Simulation summary

When LaTi2Ir3 (P4/mmm) is calculated with vdW-DF3-opt2, the volume per atom is 17.1 Å³ per atom.
When cubic Ba1 La1 Pt4 (F-43m) is calculated with MACE-MPA-0 (machine-learned potential), the volume per atom is 21.1 Å³ per atom.
We ran PET-OMAD-S (machine-learned potential) on monoclinic Bi1 O8 Sb3 (C2) (biaxially strained by +1% in the (001) plane) and found that its volume per atom is 13.0 Å³ per atom.
We ran DFT-LDA on FeAs2 (Pnnm) and found that its volume per atom is 14.4 Å³ per atom. Experimentally, FeAs2 (Pnnm) has a volume of 15.24 Å³/atom (diffraction).